YNbO4 (space group Cmmm) by DFT-PBEsol → volume per atom 13.2 Å3/atom [lab value: YNbO4 (C2/c): volume 12.36 Å³/atom (diffraction)]
lead selenide (PbSe) (space group #63) by DFT (LDA) → calculated energy band gap 0.61 eV [lab value: PbSe (halite, Fm-3m): band gap 0.27 eV]
TaO2H (space group #123) by DFT-PBEsol (remark: doubtful) → m_h* (harmonic average over directions) 1.732 m0
hafnium titanium ruthenium oxide (HfTi2RuO8) (space group #6) by MACE-MPA-0 (machine-learned potential) → softest optical mode frequency at q = 0 (negative if unstable) -160.1 cm-1
indium scandium aluminum oxide (In2ScAlO6) (space group #8), uniaxially strained by -1% along [100] by DFT-PBE (remark: doubtful) → m_h* (harmonic average over directions) 2.977 m0
ruthenium molybdenum silicide (Ru2MoSi6) (space group #139) by MACE-MPA-0 (machine-learned potential) → elastic stiffness c44 96.46 GPa, isotropic Poisson ratio (VRH) 0.310, speed of sound (longitudinal, polycrystalline) 6.858 km s⁻¹, polycrystalline transverse sound velocity 3.600 km s⁻¹, Θ_D (elastic) 507.7 K
AlB7P8 (space group #25) by r2SCAN+D3(BJ) → ρ_calc 2.154 g/cm^3, mean nearest-neighbour distance 1.868 Å, unit-cell edge length a 3.252 Å, b-axis length 7.228 Å, length of lattice vector c 11.49 Å, mean radius of the first coordination shell around the phosphorus site 1.865 Å
palladium (Pd) (space group #225) by MACE-MPA-0 (machine-learned potential) → K_0 141 GPa [lab value: bulk modulus 180.8 GPa (300 K)]
TaNbC (space group P3m1) by PET-OMAD-S (machine-learned potential) → volume per atom 13.7 Å3/atom
γ-triphosphorus pentanitride, biaxially strained by +2.4% in the (001) plane by PBEsol+D3(BJ) → volume per atom 9.4 Å3/atom [lab value: unstrained P3N5 (Imm2): volume 9.25 Å³/atom (diffraction)]
ordered Si0.5Ge0.5 (space group #166), uniaxially strained by +1% along [0001] by revPBE → calculated energy band gap 0.37 eV [lab value: Si0.5Ge0.5 (alloy, amorphous): optical gap 1.45 eV (film, hydrogenated a-Si,Ge:H, about 50 at.% Ge, glow discharge, Tauc plot)]
Zn6S2Se3Te (space group #156) by HSE06@PBE → calculated energy band gap 1.15 eV
pyrochlore lutetium stannate by MACE-MPA-0 (machine-learned potential) → G_VRH 106.9 GPa, Hill Young's modulus E_H 273.4 GPa, elastic stiffness c11 376.4 GPa, elastic stiffness c12 121.0 GPa, elastic stiffness c44 94.88 GPa, isotropic Poisson ratio (VRH) 0.279
rock-salt tin telluride by DFT-r2SCAN → volume per atom 32.1 Å3/atom [lab value: volume 31.55 Å³/atom (diffraction)]
CdHgSeTe (space group #119) by Stillinger-Weber (force field) → K_0 47 GPa
CsH2PO3Te (space group Cm) by DFT-PBEsol → K_0 19 GPa
As2Te3, sheet by HSE06@PBE → calculated energy band gap 1.37 eV
nickel platinum silicide (Ni3PtSi4) (space group #6), shear strain of +6.75% between the [100] and [010] directions by DFT-PBE → mean nearest-neighbour distance 2.305 Å, minimum first-shell distance around Si 2.260 Å, maximum distance from Si to its first-shell neighbors 2.840 Å
CsZnCl3 (space group R-3m) by DFT-PBEsol (remark: doubtful) → m_h* (harmonic average over directions) 1.166 m0
TiSSe (space group #156) by DFT (LDA) → near-Fermi-level density of states (DOS, window half-width ≈ 0.2 eV) 0.269 states/eV per atom, ⟨v_F⟩ 3.719 10⁵ m/s
SbVBr8 (space group #3), biaxially strained by -4.5% in the (010) plane, cell otherwise fixed by SevenNet-l3i5+D3(BJ) (machine-learned potential) → strain energy per atom 13.05 meV per atom, average in-plane stress (σ_xx + σ_yy)/2 (tensile > 0) -1.795 GPa
strontium cobalt oxide (SrCo3O4) (space group #221) by DFT-PBE → softest optical mode frequency at q = 0 (negative if unstable) -214.8 cm-1
bismuth aluminum iron oxide (Bi2AlFeO6) (space group #146) by HSEsol (remark: not the ground state) → total magnetic moment per atom 0.50 μ_B/atom
NaNbO3 (space group P4mm) by SCAN (remark: doubtful: it includes the strain energy of another functional's geometry) → E_f -2.80 eV per atom [lab value: NaNbO3 (Pbcm): formation enthalpy -1315.9 kJ/mol (298 K)]
Ge2Si (space group #44) by GFN1-xTB (tight binding) → m_h* (harmonic average over directions) 0.156 m0
2H-aluminum nitride by AM05 → volume per atom 10.5 Å3/atom [lab value: volume 10.43 Å³/atom (diffraction)]
Y3Sc2N5 (space group R-3m) by DFT-PBEsol → K_0 181 GPa
W2MoGeSi5 (space group Fmm2), +2.4% biaxial strain in the (001) plane by DFT (LDA) → strain energy per atom 23.37 meV per atom, average in-plane stress (σ_xx + σ_yy)/2 (tensile > 0) 11.28 GPa
w-boron arsenide by CHGNet 0.3.0 (machine-learned potential) → volume per atom 14.1 Å3/atom [lab value: BAs (F-43m): volume 13.63 Å³/atom (diffraction)]
intermetallic W4Ta3 (space group #12) by DFT-PBE → calculated energy band gap 0.00 eV
PbCrGeO5 (space group C2/c) by PBE+U → largest local spin magnetic moment μ_spin 2.650 μ_B
ZrSiC2 (space group #156) by MACE-MPA-0 (machine-learned potential) (remark: without LO-TO splitting) → maximum zone-center phonon frequency (no LO-TO splitting) 712 cm-1